First-principles data

Compound & Symmetry & Case & Functional & Remark & Volume [Å³ per atom] & experiment \\
\hline
KC2N2I & C2/m & +1% axial strain in the [010] direction & mBEEF & doubtful: differences from other cells or methods may come from unequal k-meshes, smearings or other settings & 26.0 & - \\
SiSe2 & C2221 & - & PET-OMat-S (machine-learned potential) & - & 29.9 & SiSe2 (Ibam): volume 28.25 Å³/atom (diffraction) \\
InTi2Hf2 & Pmmm & (001)-plane biaxial strain: -1% & PET-OMAD-S (machine-learned potential) & - & 19.3 & - \\
CBrN & Pmmn & - & PET-OMat-S+D3(BJ) (machine-learned potential) & - & 22.2 & - \\
BeZn4S5 & R3m & - & DFT (r2SCAN) & - & 18.6 & - \\
RePtS2Se2 & Pm & - & rev-vdW-DF2 & - & 19.5 & - \\
orthorhombic PbCsBr3 & Pnma & - & DFT (r2SCAN) & - & 38.5 & volume 39.66 Å³/atom (293 K, diffraction) \\
BaCu2P2 & I4/mmm & +3.6% biaxial strain in the (100) plane & DFT-PBEsol & - & 19.6 & - \\
Ti2HfSiC4 & P3m1 & - & PET-OMAD-S (machine-learned potential) & - & 12.9 & - \\
CdPbSTe & I-4m2 & - & DFT (r2SCAN) & - & 27.8 & - \\
CrPd & P4/mmm & - & SOGGA & - & 13.2 & - \\
ZnMnBa2O2SeS & P3m1 & - & hybrid DFT (HSE06) & - & 22.8 & - \\
Fe10WCr & Cm & - & PET-OMat-S (machine-learned potential) & - & 11.0 & - \\
Ni5Ti & Cmmm & (001)-plane biaxial strain: -0.75% & MEAM (force field) & - & 11.5 & - \\
Co3In2 & P4/mmm & - & DFT-PBEsol & - & 13.8 & - \\
CaNi3CuB & P6/mmm & - & OFR2 & - & 12.3 & - \\